First-principles data

crystal, space group, system, method, result, expt.
sodium yttrium sulfide, R3m, -, DD-RSH-CAM, calculated minimum direct energy gap 4.633 eV, -
Cs₂Ag₂ThS₄, C2/m, -, hybrid DFT (HSE06), calculated minimum direct energy gap 2.400 eV, -
calcium orthostannate, Pbam, -, AM05, calculated minimum direct energy gap 2.686 eV, band gap = 5.05 eV
Ag2In2TeSe3, C2, -, TASK, calculated minimum direct energy gap 1.025 eV, -
RaSrSeTe, R3m, -, hybrid DFT (HSE06), calculated minimum direct energy gap 3.052 eV; directionally averaged hole effective mass (harmonic mean) 0.458 m0, -
LGSe, P-4m2, -, hybrid DFT (HSE06), calculated minimum direct energy gap 2.359 eV, "LiGaSe2 (Pna21): band gap = 3.34 eV (single crystal, 298 K)"
BaMg2O3, Immm, -0.8% biaxial strain in the (100) plane, hybrid DFT (HSE06), calculated minimum direct energy gap 5.041 eV, -
wurtzite beryllium oxide, -, uniaxial strain ε = +1% along [11-20], GLLB-SC, calculated minimum direct energy gap 11.21 eV, unstrained BeO (P63mc): band gap = 10.6 eV
GeSiC2, R3m, at 15 GPa, r2SCAN50, calculated minimum direct energy gap 5.407 eV, -
N₂S₃O, Cc, -, HISS+SOC, calculated minimum direct energy gap 3.427 eV, -
LiAuH₂, R-3m, -, B1WC, calculated minimum direct energy gap 1.299 eV, -
KClF₂, R-3m, -, r2SCANh, calculated minimum direct energy gap 4.863 eV, -
strontium hafnate, R-3, -1% biaxial strain parallel to (0001), DFT-LDA, calculated minimum direct energy gap 4.685 eV, "SrHfO3 (Pnma): band gap = 6.1 eV (film, spectroscopic ellipsometry)"
In₂AlPSb₂, Cm, at 4 GPa, r2SCAN0, calculated minimum direct energy gap 2.184 eV, -
beta-hafnium nitride chloride, -, -, HISS+SOC, calculated minimum direct energy gap 4.128 eV, "smallest direct gap = 4.0 eV (powder, optical spectroscopy)"
Mg₄ZnS₂Se₃, Imm2, -0.75% biaxial strain parallel to (001), r2SCAN+D4, calculated minimum direct energy gap 3.241 eV, -
KLiMgTe2, P3m1, -, hybrid DFT (HSE06), calculated minimum direct energy gap 2.652 eV; directionally averaged hole effective mass (harmonic mean) 0.649 m0; arithmetic mean of the Voigt and Reuss shear moduli 13.76 GPa; aggregate Young's modulus Y (VRH) 34.41 GPa; elastic stiffness constant C11 46.01 GPa; elastic stiffness constant C12 17.04 GPa, -
delafossite silver aluminate, R-3m, at 3 GPa, TASK, calculated minimum direct energy gap 3.914 eV, -
K₄Ta₃NbO₁₂, Im-3m, -, HISS, calculated minimum direct energy gap 4.100 eV, -
SrAl₄S₇, C2/c, -, DD-RSH-CAM, calculated minimum direct energy gap 4.766 eV, -
Ba2SrCaC4O12, Pm, -, hybrid DFT (HSE06), calculated minimum direct energy gap 6.742 eV, -
rhombohedral LAO, -, uniaxial strain ε = +1.6% along [0001], DFT (r2SCAN), calculated minimum direct energy gap 4.394 eV, "unstrained LaAlO3 (R-3c): band gap = 5.6 eV (single crystal, optical measurement)"
RbK₂ReO₄, I-4, -, HISS, calculated minimum direct energy gap 4.203 eV, -
alpha-arsenic selenide, -, +0.75% biaxial strain parallel to (010), HSE06+D3(BJ), calculated minimum direct energy gap 2.353 eV, "unstrained As2Se3 (phase not stated): smallest direct gap = 2.0 eV (single crystal, 300 K, optical absorption)"